First-principles data

| formula | symmetry | case | method | volume [Å³/atom] | experimental value |
|---|---|---|---|---|---|
| PtAl3 | R-3m | - | PET-OMat-S (machine-learned potential) | 16 | - |
| PtGe | P2_13 | - | DFT-r2SCAN | 16 | PtGe (Pnma): volume 16.14 Å³/atom (diffraction) |
| PtCoGeSi | Pmc2_1 | ε_[100] = -3%, uniaxial | SevenNet-l3i5 (machine-learned potential) | 14 | - |
| InS | P63mc | - | DFT-PBEsol | 27 | InS (Pnnm): volume 23.29 Å³/atom (diffraction) |